KRbLi₂ZrTe₄ (space group P2); GGA-PBEsol (remark: without LO-TO splitting); highest-frequency Γ mode without LO–TO splitting: 372 cm^-1
YAgSe₂ (space group C2); GGA-PBEsol (remark: without LO-TO splitting); highest-frequency Γ mode without LO–TO splitting: 195 cm^-1
Zr₃CuZn₂ (space group P4/mmm), fixed Ti₃CuZn₂ cell; GGA-PBEsol (remark: without LO-TO splitting); highest-frequency Γ mode without LO–TO splitting: 276 cm^-1
CuAl2-type AgIn₂, (001) biaxial strain, ε = -1%; GGA-PBEsol (remark: without LO-TO splitting); highest-frequency Γ mode without LO–TO splitting: 171 cm^-1
CaPbTi₂O₆ (space group Amm2); PET-OMAD-S (machine-learned potential) (remark: without LO-TO splitting); highest-frequency Γ mode without LO–TO splitting: 792 cm^-1
Bi₂O₂S (space group Pnnm), under uniaxial strain of +0.5% in the [001] direction; GGA-PBEsol (remark: doubtful: this method may have relaxed the cell to another structure than the given one; without LO-TO splitting); highest-frequency Γ mode without LO–TO splitting: 516 cm^-1
Sn₂Si₃ (space group Imm2), P = 6 GPa; PET-OMAD-S (machine-learned potential) (remark: without LO-TO splitting); highest-frequency Γ mode without LO–TO splitting: 493 cm^-1
In₇P₆Sb (space group R3m), [11̄00], [112̄0] shear strain component = +4.5%; GGA-PBEsol (remark: without LO-TO splitting); highest-frequency Γ mode without LO–TO splitting: 325 cm^-1
Bi4Sb2S3 (space group P-3m1); HSE06+D3(BJ) (remark: without LO-TO splitting); highest-frequency Γ mode without LO–TO splitting: 237 cm^-1
Ga2AlP2As (space group I-4m2), at 3 GPa; r²SCAN (remark: without LO-TO splitting); highest-frequency Γ mode without LO–TO splitting: 454 cm^-1
SrIrNiZn (space group R3m); GGA-PBEsol (remark: without LO-TO splitting); highest-frequency Γ mode without LO–TO splitting: 251 cm^-1
Ge₅Si₃ (space group R3m), under uniaxial strain of -1.2% in the [112̄0] direction; HSEsol (remark: without LO-TO splitting); highest-frequency Γ mode without LO–TO splitting: 426 cm^-1
Cs3RbTe2 (space group P-4m2), -1.5% biaxial strain in the (001) plane; PET-OMat-S (machine-learned potential) (remark: without LO-TO splitting); highest-frequency Γ mode without LO–TO splitting: 76 cm^-1
In₃Te₄ (space group R3̄m), (0001) biaxial strain, ε = -0.5%; r2SCAN+D3(BJ) (remark: without LO-TO splitting); highest-frequency Γ mode without LO–TO splitting: 161 cm^-1
In₂AlP₂As (space group Cm), P = 0.5 GPa; r²SCAN (remark: without LO-TO splitting); highest-frequency Γ mode without LO–TO splitting: 409 cm^-1
MgGa₂S₄ (space group P4̄2m); GGA-PBEsol (remark: without LO-TO splitting); highest-frequency Γ mode without LO–TO splitting: 357 cm^-1
La₂InCd (space group P4/mmm); r²SCAN (remark: without LO-TO splitting); highest-frequency Γ mode without LO–TO splitting: 102 cm^-1
WGe5C6 (space group C222); GGA-PBEsol (remark: without LO-TO splitting); highest-frequency Γ mode without LO–TO splitting: 761 cm^-1
MgScZr₂N (space group P4/mmm); GGA-PBEsol (remark: without LO-TO splitting); highest-frequency Γ mode without LO–TO splitting: 530 cm^-1
Tl₂SiSe₃ (space group P1̄); r²SCAN (remark: without LO-TO splitting); highest-frequency Γ mode without LO–TO splitting: 455 cm^-1
CsNO₂ (space group Imm2); r2SCAN+D3(BJ) (remark: without LO-TO splitting); highest-frequency Γ mode without LO–TO splitting: 1348 cm^-1
1T-VS₂; r2SCAN+D3(BJ) (remark: without LO-TO splitting); highest-frequency Γ mode without LO–TO splitting: 397 cm^-1 [lab value: highest zone-centre phonon 390 cm⁻¹ (powder, 5 K, far-infrared absorption in a CsI pellet)]
KLiPdF₆ (space group P312); r²SCAN (remark: without LO-TO splitting); highest-frequency Γ mode without LO–TO splitting: 608 cm^-1
TiNb₂Cr (space group P4/mmm), fixed TiV₂Cr cell; r²SCAN (remark: without LO-TO splitting); highest-frequency Γ mode without LO–TO splitting: 339 cm^-1
GeSi₂C₂Sn (space group P3m1); PET-OMat-S (machine-learned potential) (remark: without LO-TO splitting); highest-frequency Γ mode without LO–TO splitting: 745 cm^-1
PN₂Cl₅ (space group P1); rVV10 (remark: without LO-TO splitting); highest-frequency Γ mode without LO–TO splitting: 2312 cm^-1
CdZnTe₂ (space group Pmm2), (001) biaxial strain, ε = +1%; bond-order (force field) (remark: without LO-TO splitting); highest-frequency Γ mode without LO–TO splitting: 234 cm^-1
NaKSeS (space group P3m1); GGA-PBEsol (remark: without LO-TO splitting); highest-frequency Γ mode without LO–TO splitting: 288 cm^-1
Zn₄SSe₃ (space group P3m1), P = 6 GPa; PET-OMat-S (machine-learned potential) (remark: without LO-TO splitting); highest-frequency Γ mode without LO–TO splitting: 335 cm^-1
ZnAsSe₂S (space group P1̄); HSE06+D3(BJ) (remark: without LO-TO splitting); highest-frequency Γ mode without LO–TO splitting: 429 cm^-1
Ta2CoIr3 (space group R-3m); HSE (remark: doubtful: the cells may be in different spin or electronic states, so their differences needn't come from the stated change; without LO-TO splitting); highest-frequency Γ mode without LO–TO splitting: 319 cm^-1
CaGa₃ (space group Pm3̄m); DFT-LDA (remark: without LO-TO splitting); highest-frequency Γ mode without LO–TO splitting: 237 cm^-1